Simulation summary

| compound | symmetry | case | theory | result | experimental value |
|---|---|---|---|---|---|
| ordered Ge0.125Si0.875 | P-4m2 | - | HSEsol | theoretical lowest direct bandgap 1.178 eV | - |
| scandium indium aluminum nitride (Sc2InAlN4) | P2/m | uniaxially strained by +3.6% along [100] | GW (G0W0@r2SCAN) | theoretical lowest direct bandgap 2.734 eV | - |
| BiSeO | I4/mmm | uniaxially strained by +2% along [001] | GGA-PBEsol | theoretical lowest direct bandgap 0.443 eV | - |
| barium lithium selenide (BaLi2Se2) | I4/mmm | - | HSE | theoretical lowest direct bandgap 2.570 eV; hole effective mass (harmonic mean over directions) 0.596 m0 | - |
| cesium potassium indium chloride (CsK2InCl6) | R3 | - | DFT-LDA | theoretical lowest direct bandgap 3.845 eV | - |
| half-Heusler TiIrAs | F-43m | at 4 GPa | DD-r2SCANH | theoretical lowest direct bandgap 1.708 eV | - |
| BTe | P-3m1 | - | rev-vdW-DF2 | theoretical lowest direct bandgap 2.387 eV | - |
| B2NP | I-42d | - | GLLB-SC | theoretical lowest direct bandgap 3.611 eV | - |
| indium gallium arsenide (InGa5As6) | P3m1 | - | HSE | theoretical lowest direct bandgap 0.851 eV | - |
| rubidium potassium chloride (Rb2KCl3) | P-3m1 | - | DD-RSH-CAM | theoretical lowest direct bandgap 8.711 eV | - |
| AgCuPbSiTe4 | I-4 | - | HSEsol | theoretical lowest direct bandgap 1.586 eV; hole effective mass (harmonic mean over directions) 0.309 m0 | - |
| Cu4SnSiS6 | Cm | ε_biax = -2.4% in the (001) plane | HSE | theoretical lowest direct bandgap 1.535 eV; strain energy 9.649 meV atom⁻¹; average in-plane stress (σxx + σyy)/2 (tensile > 0) -3.457 GPa | unstrained Cu2Sn0.5Si0.5S3 (alloy, Cc): band gap = 1.4 eV |